First-principles data

We ran DFT (PBE) on the (001) surface of ScHf4N5 [I4/m] (6.8 Å film) and found that its E$_{surf}$ is 1.44 J m⁻².

When the (100) facet of Al$_{3}$GaIn$_{2}$As$_{6}$ [C2/m, #12] (20.4 Å film) is calculated with DFT (r2SCAN), the E$_{surf}$ is 0.51 J m⁻².

When the (110) facet of TlMoCs$_{2}$F$_{6}$ [Fm$\bar{3}$m, #225] (6.8 Å film) is calculated with DFT-LDA, the electron affinity is 1.85 eV.

When polar orthorhombic ZrO$_{2}$ is calculated with SevenNet-0 (machine-learned potential), the cell volume per atom is 11.8 Å3/atom. In experiments on it, the volume is 11.28 Å³/atom (diffraction).

When Ge replacing Bi (Ge$_{Bi}$) (site 2 of 2) in bismuth iron aluminum oxide (Bi$_2$FeAlO$_6$) [R3, rhombohedral] (1 in 8) is calculated with DFT (PBEsol) (remark: not the ground state), the lattice constant a is 5.434 Å, the c-axis length is 13.46 Å, the avg. dopant–NN distance (6 neighbors) is 2.021 Å and the ΔV$_{atom}$/V$_{atom}$ is -2.153 %.

When HfWN2 [P-6m2] is calculated with r2SCAN+rVV10 (remark: doubtful: it includes the strain energy of another functional's geometry), the E$_{f}$ is -1.14 eV per atom.

We ran PBE+D3 on AlGa [R$\bar{3}$m, #166] and found that its N(E) within ~0.2 eV of E$_{F}$ is 0.407 states/eV per atom and its average v$_{F}$ is 14.15 10⁵ m/s.

When a neutral S vacancy in Ga$_{3}$InSe$_{3}$S [P3m1, #156] (under +2% of biaxial strain in the (0001) plane (on the ordered crystal's own axes), 32-atom cell) is calculated with PBE+D3(BJ), the average outward breathing displacement of the defect's nearest neighbours is -0.073 Å and the max. displacement of host atoms is 0.080 Å.

When a Fe substitutional on Pd in SnPd$_{2}$Li [Fm$\bar{3}$m, #225] (1 in 16) is calculated with DFT (r2SCAN), the N(E) within ~0.4 eV of E$_{F}$ is 0.394 states/eV per atom, the spin polarization near E$_{F}$ is -5.18 %, the net spin magnetic moment per cell is 1.97 μ_B and the maximum spin magnetic moment on a single atom is 2.574 μ_B.

When the (11-20) surface of CaZn2Sb2 [P-3m1] (6.6 Å film) is calculated with DFT (PBE) (remark: doubtful: it includes the strain energy of another functional's geometry), the E$_{surf}$ is 0.44 J m⁻².

When the (110) surface of MnFe [P4/mmm] (6.9 Å film) is calculated with DFT (PBEsol) (remark: doubtful), the vacuum work function is 4.86 eV.

We ran DFT (r2SCAN) on a Te substitutional on Br in LiH$_{2}$OBr [Cmcm, #63] (25% Te) (remark: doubtful) and found that its net spin magnetic moment per cell is 1 μ_B and its maximum spin magnetic moment on a single atom is 0.450 μ_B.

We ran HSE06@PBE on a neutral Si-on-Sn antisite in Sn2Si5Ge7 [Imm2] (28-atom cell) and found that its calculated widest band gap in the vicinity of the Fermi level is 0.865 eV and its calculated E$_{LUMO}$ − E$_{HOMO}$ is 0.865 eV.

We ran PBE+D3(BJ) on a Ge substitutional on As in BeLiAs [P4/nmm, #129] (1 in 8) (remark: doubtful: it includes the strain energy of another functional's geometry) and found that its energy of substitution is 1.25 eV.

We ran rigid-ion Morse (force field) on Mg$_{2}$SiGeO$_{6}$ [Cm, #8] and found that its modulus of rigidity (Hill average) is 71.17 GPa, its Hill Young's modulus E$_{H}$ is 181.2 GPa, its maximum zone-centre phonon frequency ω$_{max}$ of the modelled cell is 917.2 1/cm, its alloy formation enthalpy from the C2/m parent compounds MgGeO$_{3}$ and MgSiO$_{3}$ is 11.23 meV atom⁻¹, its Poisson's ratio (Voigt–Reuss–Hill average) is 0.273 and its isotropic aggregate V$_{P}$ is 7.726 km/s.

When a Ta substitutional on Hf (site 1 of 2) in ZrHf$_{3}$O$_{8}$ [Amm2, #38] (1 in 6) is calculated with DFT (PBEsol), the net spin magnetic moment per cell is 0.962 μ_B.